Computed values

Task: estimate the DFT-r2SCAN result for Nb2O3F3 [R-3m].
Answer: square root of the Fermi-surface average of v_F² 4.69 10⁵ m/s, a-axis plasma frequency 3.70 eV, Drude plasma frequency for E ∥ b 3.70 eV and plasma frequency for light polarized along c 2.82 eV

Task: estimate the DFT-HSE06 result for LiGaO2 [I-42d].
Answer: average volume per atom 10.8 Å³/atom
Experimentally, LiGaO2 (Pna21) has a volume of 10.75 Å³/atom (diffraction).

Q: What does DFT-r2SCAN give for Ca$_{2}$N$_{8}$Si$_{5}$ [Cc]?
A: The magnetization M is 0.00 μB per atom.

Q: What does r²SCANh give for F$_{12}$Li$_{3}$OS$_{2}$Ta$_{3}$ [Cc]?
A: The average volume per atom is 16.9 Å³/atom.

Task: estimate the r²SCAN+DMFT at 600 K result for Ba$_{3}$CrNiO$_{12}$PbRe$_{2}$ [R3m] (double counting: following, bands: r2scan, kelvin: 600).
Answer: resistivity change with the assumed scattering rate scaled by 0.1 56 %

Q: What does DFT-r2SCAN give for Gd$_{3}$NbO$_{7}$ [Ama2]?
A: The formation energy per atom is -3.56 eV per atom.

Task: estimate the DFT-r2SCAN result for Cu$_{16}$Li$_{6}$Si$_{7}$ [Fm$\bar{3}$m].
Answer: average volume per atom 13.0 Å³/atom

Q: What does DFT-r2SCAN give for ScHfTiN3 [P3m1]?
A: The D$_{calc}$ is 8.02 g/cc, the energy above the convex hull of competing phases is 35 meV atom⁻¹, the atomisation energy per atom is 6.93 eV per atom and the D(E$_{F}$) is 0.31 per eV per atom.

Q: What does DFT-r2SCAN give for DySc2Ta3N6 [P6_3/mcm]?
A: The D$_{calc}$ is 10.88 g/cc, the energy above the convex hull of competing phases is 23 meV atom⁻¹ and the D(E$_{F}$) is 0.01 per eV per atom.

Task: estimate the DFT-r2SCAN result for O$_{9}$Ti$_{3}$Y$_{2}$ [Pnma].
Answer: G 94 GPa and Young's modulus (Y) 240 GPa

Q: What does DFT-r2SCAN give for the Mg$_{6}$SbSn$_{2}$ (11$\bar{2}$2) surface [P$\bar{3}$m1]?
A: The E$_{surf}$ is 0.48 J/m².

Q: What does r²SCAN, for the best-conducting or the mean polarisation give for C$_{3}$Re$_{2}$U$_{2}$ [C2/m] (wavelength: 633, thickness: 10) (remark: above a zero of ε1 at 0.13 eV that is too damped to count)?
A: The first plasmon energy E$_{p}$ (best-conducting or mean polarisation) is 17.88 eV.

Task: estimate the Boltzmann equation in r²SCAN+rVV10 result for ordered CdSnAs$_{1.5}$P$_{0.5}$ [C2].
Answer: relative coherence contribution to the lattice thermal conductivity at 300 K (BTE, r2SCAN) 0.79 %, κ$_{L}$,max/κ$_{L}$,min (r2SCAN+vdW, 300 K) 1.1, lowest directional κ$_{L}$ at 300 K (r2SCAN+vdW) 7.91 W/(m·K), mean fractional phonon linewidth ⟨Γ/ω⟩ at T = 300 K from vdW-corrected r²SCAN 1.3 % and lattice thermal conductivity (κ$_{xx}$ + κ$_{yy}$ + κ$_{zz}$)/3 at 300 K (r2SCAN, BTE) 8.31 W/(m·K)

Task: estimate the HSEsol result for ZrSnO4 [Cmmm].
Answer: average volume per atom 12.2 Å³/atom

Q: What does Boltzmann equation in r²SCAN+U, with Mg's mass set to 58.7 give for MgNiO$_{2}$ [R$\bar{3}$m] (temperature: 300, grain: 20, mass of: Mg, mass: 58.7) (remark: without scattering by spins)?
A: The κ$_{lat}$,b(300 K) from r²SCAN+U BTE calculations with the mass of one atomic species changed is 25.16 W/(m·K), the lattice thermal conductivity along the c axis at 300 K (BTE, r2SCAN+U, one element's mass altered) is 26.50 W/(m·K) and the κ$_{l}$,avg (grain size 20 nm, T = 300 K, BTE/r2SCAN+U, mass of one species changed) is 8.28 W/(m·K).

Q: What does DFT-r2SCAN give for Ag$_{2}$Cr$_{3}$Hf$_{4}$O$_{24}$Si$_{3}$ [C2] (remark: without LO-TO splitting)?
A: The highest phonon wavenumber at q = 0 (without LO–TO splitting) is 1081 1/cm.